Compound & Space group & System & observed & Functional & Remark & Result \\
\hline
ScAlCl$_6$ & C2, monoclinic & - & - & HSE06+D3 & without LO-TO splitting & top optical phonon 404 cm⁻¹ \\
ScZrSnN & P$\bar{3}$m1, trigonal & - & - & DFT-PBEsol & without LO-TO splitting & top optical phonon 528 cm⁻¹ \\
Ti$_8$Fe$_3$Ni & P422, tetragonal & - & - & DFT (r2SCAN) & - & bulk modulus 150 GPa \\
β-TaNO & P2$_1$/c, monoclinic & -2% biaxial strain in the (001) plane & unstrained TaNO (P21/c): band gap = 2.4 eV (powder, diffuse reflectance) & hybrid DFT (HSE06) & - & calculated band gap 2.90 eV \\
InAs & P4/nmm, tetragonal & - & InAs (F-43m): band gap = 0.35 eV (bulk) & rVV10 & - & calculated band gap 0.00 eV \\
AlBN$_2$ & R3m, rhombohedral & - & - & HSE06+BSE & - & refractive index at 589 nm with excitons 2.236 \\
Al4 As4 Ga1 In1 P2 & Cm, #8 & +2% biaxial strain in the (100) plane & - & PET-MAD-S 1.6+D3(BJ) (machine-learned potential) & - & energy relative to the unstrained cell 8.560 meV/atom; mean in-plane stress, positive in tension 2.963 GPa \\
Ca2HgO3 & R-3m & - & - & SCAN+rVV10 & - & energy of formation -2.41 eV per atom \\